Calculated properties

crystal  symmetry  system  functional  remark  result  observed
monoclinic In2Ga4N3As3  Cm, no. 8  S_As center (4-fold site), dopant: S, 11.1%  DFT (LDA)  -  calculated gap between filled and empty levels 0.000 eV  -
hexagonal BaVSe3  P6_3/mmc, no. 194  -  hybrid DFT (HSE06)  -  magnetic moment 0.20 μB/atom  -
alpha-tin monoxide  -  H_O center, 25% H doping, -0.75% biaxial strain in the (001) plane  PBE+D3(BJ)  -  lattice constant a 3.808 Å; lattice constant c 4.548 Å; mean distance from the doped site to its 4 nearest neighbours 2.297 Å; change in volume per atom -4.905 %  -
orthorhombic Sc3BiO4Se2  Amm2, no. 38  -  DFT-PBEsol  -  density 6.063 g/cm³; mean distance to the nearest neighbour 2.285 Å; lattice constant a 5.187 Å; lattice constant b 5.184 Å; lattice constant c 11.53 Å; mean distance from Bi to its 4 nearest neighbours 2.303 Å  -
rhombohedral scandium aluminate (ScAlO3)  R32, no. 155  -  DFT-PBEsol  -  volume 10.0 Å³/atom  ScAlO3 (Pnma): volume 9.30 Å³/atom (283 K, diffraction)
tetragonal ordered Mo0.25W0.75Se3  P4, no. 75  -  GFN1-xTB (tight binding)  -  calculated band gap 0.39 eV  -
trigonal NaCaLaI6  P312, no. 149  (11-20) face, slab thickness = 7.9 Å  DFT-PBE  -  surface energy 0.14 J/m2  -
Pd  Fm-3m  (111) surface, 18.2 Å film  DFT-PBE  -  surface energy 1.29 J/m2  Pd (fcc, Fm-3m): mean surface energy 2.1 J/m²
KY2CuS4  Cmcm  Pb substituting for Cu, 1 in 4  DFT-PBEsol  -  lattice constant a 3.933 Å; lattice constant b 13.35 Å; lattice constant c 13.93 Å; mean distance from the doped site to its 4 nearest neighbours 2.656 Å; change in volume per atom 4.160 %  -
monoclinic RuIr5  C2/m, no. 12  (010) face, slab thickness = 4.0 Å  DFT (LDA)  -  mean distance to the nearest neighbour 2.523 Å; distance between the film's outermost nuclei 2.468 Å; shortest distance between two atoms 2.468 Å  -
costibite (cobalt antimony sulfide)  -  -  DFT-PBEsol  -  volume 16.4 Å³/atom  volume 17.15 Å³/atom (diffraction)
zinc-blende AlAs  F-43m  -  DFT-PBE  -  volume 23.6 Å³/atom  volume 22.67 Å³/atom (diffraction)
trigonal MgCd3Se2Te2  P3m1, no. 156  (11-20) face, slab thickness = 6.8 Å  DFT-PBE  -  electron affinity 3.79 eV  -
orthorhombic ordered Ni2Ge0.5Si0.5  Pmn2_1, no. 31  (100) face, slab thickness = 3.7 Å  DFT-PBEsol  -  mean distance to the nearest neighbour 2.357 Å; distance between the film's outermost nuclei 2.406 Å; shortest distance between two atoms 2.290 Å  -
orthorhombic ordered Zn0.75Cd0.25As2  C222, no. 21  neutral V_Zn center (site 2 of 2), periodic cell with 24 atoms  WC  -  calculated widest gap near the Fermi level 0.400 eV; calculated gap between filled and empty levels 0.000 eV  -
WMoGeSi3  Amm2  -  PET-OMAD-S (machine-learned potential)  without LO-TO splitting  highest zone-center phonon 395 cm-1  -
rhombohedral Fe4CoNi2  R-3m, no. 166  (0001) face, slab thickness = 17.2 Å  DFT-PBE  -  surface energy 2.09 J/m2  -
layered hexagonal aluminum nitride  -  -  DFT-PBE  -  formation energy -1.23 eV/atom  AlN (P63mc): formation enthalpy -318 kJ/mol (298 K, Kubaschewski thermochemical tables)
GeCrTe3  -  vanadium replacing chromium in a sheet, dopant: V, 16.7%  hybrid DFT (HSE06)  -  electron affinity 4.27 eV  -
monoclinic CrMo3FeCoB4  Pm, no. 6  -  DFT-PBEsol  doubtful: it includes the strain energy of another functional's geometry  energy of mixing from Mo4FeCoB4 and Cr4FeCoB4 in the P4/m structure 16.45 meV/atom  -
Al  R-3m  (10-11) surface, 5.8 Å film  WC  -  density of states within about 0.2 eV of the Fermi level 0.274 states/eV per atom  -
Co3Ni2Si10  C2/m  (100) surface, 10.9 Å film  DFT (r2SCAN)  -  work function 5.02 eV  -
hexagonal NbW2CN2  P-6m2, no. 187  (11-20) face, slab thickness = 8.7 Å  DFT (LDA)  -  work function 4.77 eV  -
TiSnS4  -  two-dimensional crystal  revPBE  -  electron affinity 6.16 eV  -
fcc scandium dihydride  -  -  DFT-PBEsol  -  density of states within about 0.2 eV of the Fermi level 0.234 states/eV per atom; mean Fermi velocity 5.662 10⁵ m/s  -
trigonal Ga3ScAl2N6  P31m, no. 157  neutral Sc_Al center, periodic cell with 36 atoms  hybrid DFT (HSE06)  -  calculated widest gap near the Fermi level 3.965 eV; calculated gap between filled and empty levels 3.965 eV  -
orthorhombic ordered Sc0.75Al0.25N  Cmmm, no. 65  S_N center (next to 1 Al and 5 Sc), 1 in every 16 substituted  DFT-PBE  doubtful: it includes the strain energy of another functional's geometry  substitution energy 1.69 eV  -
cadmium chromium sulfide thiospinel  -  neutral Cr_Cd center, periodic cell with 28 atoms  DFT (LDA)  doubtful: the moment doesn't fit the electron count, so bands are partly filled on this k-mesh  net spin moment of the cell 27.89 μB; largest spin moment on one atom 3.436 μB  -
cubic Ti3Ag  Pm-3m, no. 221  (111) face, slab thickness = 7.0 Å  DFT (LDA)  doubtful  density of states at the Fermi level 1.556 states/eV per atom  -
orthorhombic PtNi2  Immm, no. 71  -  DFT-PBEsol  -  lattice constant a 2.632 Å; lattice constant b 3.562 Å; lattice constant c 7.739 Å  -
orthorhombic CuIrAl  Pmmm, no. 47  neutral V_Ir center, periodic cell with 24 atoms  DFT-PBE  -  density of states within about 0.4 eV of the Fermi level 0.371 states/eV per atom  -
monoclinic Ir4Pd  C2/m, no. 12  (100) face, slab thickness = 11.9 Å  DFT-PBE  -  work function 5.33 eV  -